Simulation summary

## HfO4Sn (Cmmm), at 5 GPa
sX-LDA results
cell volume per atom: 11.4 A^3/atom

## CaGePt (Imm2)
HSEsol results
cell volume per atom: 19.2 A^3/atom
observed: CaGePt (Pnma): volume = 19.59 Å³/atom (diffraction)

## 1T-tantalum disulphide (P-3m1)
r2SCAN+D3(BJ) results
cell volume per atom: 19.3 A^3/atom
observed: TaS2 (Fmm2): volume = 35.06 Å³/atom (diffraction)

## GaN5Y4 (C2/m)
r²SCAN results
cell volume per atom: 13.7 A^3/atom

## Ni2SbSn (P-6m2), +1.2% biaxial strain in the (0001) plane
r²SCAN results
cell volume per atom: 17.2 A^3/atom

## BrF4I3Rb4 (Amm2)
PBEsol results
cell volume per atom: 28.8 A^3/atom

## Mo3Nb4Ti (P4/mmm)
AM05 results
cell volume per atom: 16.4 A^3/atom

## ordered CaAuAs0.5Sb0.5 (P3m1)
optB88-vdW results
cell volume per atom: 24.1 A^3/atom

## Ag4CuPd (C2/m)
PBEsol results
cell volume per atom: 15.4 A^3/atom

## NaHSe (sodium hydroselenide) (P2_1/m)
r²SCAN results
cell volume per atom: 19.3 A^3/atom

## MgPb5 (P-62m)
TM results
cell volume per atom: 28.5 A^3/atom

## AgAu5 (P4/mmm)
MACE-MPA-0 (machine-learned potential) results
cell volume per atom: 18.0 A^3/atom

## AlCuGaTi (Pmmm)
HSE06 results
cell volume per atom: 14.5 A^3/atom

## BeCd2HgTe4 (I-42m)
r²SCAN results
cell volume per atom: 31.6 A^3/atom

## Fe5NiGa2 (I4/mmm)
r²SCAN results
cell volume per atom: 12.0 A^3/atom

## Al2AsB3N4 (Imm2)
PBEsol results
cell volume per atom: 9.1 A^3/atom

## RuCo2NiSi8 (P4/mmm)
PBEsol results
cell volume per atom: 13.2 A^3/atom

## RhAs (rhodium monoarsenide) (P6_3/mmc)
HISS results
cell volume per atom: 15.7 A^3/atom
observed: RhAs (Pnma): volume = 15.09 Å³/atom (diffraction)

## BeSeTeZn (Pmc2_1)
PBEsol results
cell volume per atom: 22.1 A^3/atom

## CsLiS (R-3m)
PBEsol results
cell volume per atom: 30.2 A^3/atom

## Al2CS (P-4m2)
SCAN results
cell volume per atom: 15.2 A^3/atom

## H2HfSe (R-3m)
HSE06+D3(BJ) results
cell volume per atom: 12.1 A^3/atom

## ordered AgGaSe0.5Te1.5 (C2)
r²SCAN results
cell volume per atom: 29.2 A^3/atom

## O8SnSr4Ti (C2/m)
PBEsol results
cell volume per atom: 14.0 A^3/atom